Simulation summary

[DFT (PBEsol)] Hf3ZrN2S2 [No. 156] (remark: without LO-TO splitting): highest optical phonon frequency at Γ = 555 cm^-1
[r2SCAN meta-GGA] NbWHfC3 [No. 156]: atomic volume = 14 Å^3/atom
[DFT (PBEsol)] Cs2ZrBr5I [I4mm], -0.8% biaxial strain in the (100) plane: E_strain = 0.321 meV per atom, direction-averaged in-plane stress σ_ip (positive for tension) = -0.178 GPa
[r2SCAN meta-GGA] palladium diantimonide (PdSb2) [No. 58]: near-Fermi-level density of states (DOS, window half-width ≈ 0.2 eV) = 0.399 states/eV per atom, Drude plasma energy ħω_p averaged over directions = 4.362 eV, direction-averaged ρλ = 17.99 10⁻¹⁶ Ω m²
[mTASK] MgZnO2 [No. 156]: theoretical electronic band gap = 3.5 eV; vs experimental value: Mg0.5Zn0.5O (alloy): band gap 4.5 eV (film, metastable solid solution)
[GFN1-xTB (tight binding)] titanium (Ti) [No. 191], ε_[0001] = +1.5%, uniaxial: E_strain = 3.450 meV per atom, uniaxial stress (tension positive) = 2.938 GPa
[DD-r2SCANH+SOC] Ba3SrAu2O4Cl2 [No. 8]: theoretical minimum direct energy gap = 4.578 eV
[B3LYP] BaSi6N8O [Imm2], -1.2% biaxial strain in the (001) plane: theoretical minimum direct energy gap = 6.240 eV
[PBEsol0+SOC] CaCdO2 [No. 152]: theoretical minimum direct energy gap = 3.694 eV, G_H = 23.34 GPa, Young's modulus (Voigt–Reuss–Hill average) = 65.01 GPa, single-crystal elastic constant C11 = 149.8 GPa, single-crystal elastic constant C12 = 107.4 GPa, single-crystal elastic constant C13 = 67.15 GPa; vs experimental value: Cd0.5Ca0.5O (alloy, Fm-3m): optical gap 2.83 eV
[DFT (PBEsol)] calcium tungsten oxide (CaWO4) [No. 88], at 12 GPa: theoretical electronic band gap = 4.0 eV
[vdW-DF3-opt1] MgCdSSe [No. 25]: theoretical electronic band gap = 1.6 eV
[r2SCAN meta-GGA] BeZn3Te4 [No. 121], -2% isotropic strain within the (001) plane: atomic volume = 26 Å^3/atom
[v2-sregTM] SnGe5Si2 [No. 35] (remark: doubtful: the gap is so narrow that the bands may be crossed or inverted): theoretical electronic band gap = 0.1 eV
[r2SCAN meta-GGA] CoIrSi4 [No. 166]: product of resistivity and electron mean free path along the c direction = 18.94 10⁻¹⁶ Ω m²
[r2SCAN+D3(BJ)] Ca2YS3 [P-3m1], -1.5% uniaxial strain along [0001]: atomic volume = 22 Å^3/atom
[DFT (PBEsol)] WPt5 [P-62m], +1% uniaxial strain along [1-100] (remark: without LO-TO splitting): highest optical phonon frequency at Γ = 189 cm^-1
[r2SCAN meta-GGA] Pb2CdSn2S5 [R-3m]: formation enthalpy = -0.6 eV/atom
[HSE06 hybrid DFT] BaMgAuAg [R3m]: theoretical electronic band gap = 0.0 eV
[DFT (PBEsol)] Be3HgS3Se [No. 156]: effective mass of electrons = 0.29 m_e
[r2SCAN-L] Mg2LaNbO6 [No. 146]: atomic volume = 12 Å^3/atom
[HSE06 hybrid DFT] InGa3AsSb3 [No. 156]: formation enthalpy = -0.2 eV/atom
[PET-OMAD-S (machine-learned potential)] MgCd3Se4 [No. 215]: average κ_L at 300 K = 4.868 W m-1 K-1, Tr(κ_L)/3 at 300 K with zero isotopic mass variance = 4.952 W m-1 K-1
[r2SCAN meta-GGA] YO2 [No. 12]: relative permittivity ε_r (electronic contribution, averaged over directions) = 3.880, long-wavelength refractive index n_∞ averaged over polarisation directions = 1.970
[r2SCAN meta-GGA] KCuO2 [Cmcm]: density = 3.238 g/cm^3, average distance from each atom to its closest neighbor = 2.029 angstrom, lattice parameter along the a axis = 4.418 angstrom, b = 11.59 angstrom, cell parameter along the c axis = 5.393 angstrom, ⟨d⟩ from the K site to its 6 NNs = 2.749 angstrom; vs experimental value: a = 4.374 Å (powder, time-of-flight neutron diffraction, on the paper's own axes)